Calculated properties

| crystal | symmetry | system | theory | remark | result | experiment |
|---|---|---|---|---|---|---|
| rhombohedral FeCdBi$_2$O$_6$ | #146 | - | r²SCAN | - | maximum local magnetic moment 3.77 μB; μ_0M_s 0.00 T; energy gain of the FM state over the most stable alternative spin configuration -6 meV per magnetic atom | - |
| orthorhombic CrMnAgTe$_4$ | #74 | - | GGA-PBE | - | E$_{form}$ -0.2 eV per atom | - |
| monoclinic Fe$_2$F$_5$ | #5 | - | r2SCAN+U | - | cell volume per atom 13 Å3/atom | - |
| orthorhombic Mn$_8$LiGe$_3$ | #63 | - | r²SCAN | - | cell volume per atom 14 Å3/atom | - |
| tetragonal VLaNaO$_4$ | #129 | - | r2SCAN+U | - | calculated smallest direct gap 1.50 eV | - |
| hexagonal Sn$_3$ZnZr$_5$ | #193 | - | r²SCAN | - | cell volume per atom 21 Å3/atom | - |
| CsCl-type TlMg | - | - | r²SCAN | - | ρ$_{calc}$ 7.93 g/cm³; energy relative to the most stable decomposition products 12 meV atom⁻¹; cohesive energy 1.93 eV per atom; DOS(E$_F$) 0.34 per eV per atom | - |
| hexagonal Li$_2$S | #189 | - | r2SCAN+rVV10 | - | ρ$_{calc}$ 1.80 g/cm³; energy relative to the most stable decomposition products 68 meV atom⁻¹; cohesive energy 3.55 eV per atom | Li2S (Fm-3m): density = 1.66 g/cm³ (given as specific gravity), cohesive energy = 3.59 eV per atom (heats of formation) |
| tetragonal Mo$_2$KF$_6$ | #139 | - | r2SCAN+U | - | ρ$_{calc}$ 3.64 g/cm³; energy relative to the most stable decomposition products 211 meV atom⁻¹; DOS(E$_F$) 0.10 per eV per atom | - |
| triclinic Mn$_5$CuGe$_2$O$_{12}$ | #1 | - | r²SCAN | - | E$_{form}$ -1.8 eV per atom | - |
| rhombohedral Yb$_2$O$_3$ | #167 | - | r2SCAN+rVV10 | - | cell volume per atom 14 Å3/atom | Yb2O3 (Ia-3): volume = 14.18 Å³/atom (diffraction) |
| tetragonal CaAg$_2$KTe$_4$ | #107 | - | r²SCAN | - | E$_{form}$ -0.8 eV per atom | - |
| rhombohedral AcMn$_2$LaO$_6$ | #155 | - | r²SCAN | - | ρ$_{calc}$ 7.75 g/cm³; energy relative to the most stable decomposition products 7 meV atom⁻¹; cohesive energy 6.10 eV per atom; DOS(E$_F$) 0.10 per eV per atom | - |
| hexagonal InIr | #194 | - | GGA-PBE | - | net magnetic moment μ 0.0 μB per atom | - |
| tetragonal MoNiO$_4$ | #109 | - | r2SCAN+U | - | ρ$_{calc}$ 5.62 g/cm³; energy relative to the most stable decomposition products 79 meV atom⁻¹ | - |
| RbReN3Cl5 | Immm | transition: Néel | r2SCAN linear response, Monte Carlo | - | Néel temperature from linear-response theory 61 K | - |
| hexagonal Sr$_2$TlO$_3$Br | #187 | - | r²SCAN | - | E$_{form}$ -2.2 eV per atom | - |
| BaMgAsH | P3m1 | - | r²SCAN | - | ρ$_{calc}$ 4.38 g/cm³; energy relative to the most stable decomposition products -36 meV atom⁻¹; cohesive energy 3.23 eV per atom | - |
| tetragonal CoF$_2$ | #136 | - | r2SCAN+U | - | energy difference ΔE = E(AFM) − E(FM) with both states in the same structure -12.3 meV per magnetic atom; change in E$_{AFM}$ − E$_{FM}$ per 1% volume expansion 0.28 meV per magnetic atom; relative volume excess of the ferromagnetic state over the antiparallel spin state 0.11 %; ratio of magnetic moment magnitudes, parallel to antiparallel spin order 1.00 | - |
| NaEuS2 | R-3m | - | r2SCAN+rVV10 | - | calculated energy gap 0.0 eV | - |
| cubic TcReRa$_2$O$_6$ | #225 | - | r²SCAN | - | E$_{form}$ -2.2 eV per atom | - |
| rhombohedral TiHCl | #166 | - | r2SCAN+rVV10 | the magnetic order is undecided | net magnetic moment μ 0.0 μB per atom | - |
| B1 Ir1 S3 | C2/m, monoclinic | - | HSE | - | calculated smallest direct gap 1.10 eV | - |
| orthorhombic NiSO$_4$ | #63 | - | r²SCAN | - | E$_{form}$ -1.4 eV per atom | formation enthalpy = -873.2 kJ/mol, or -1.508 eV/atom (orthorhombic, 298 K) |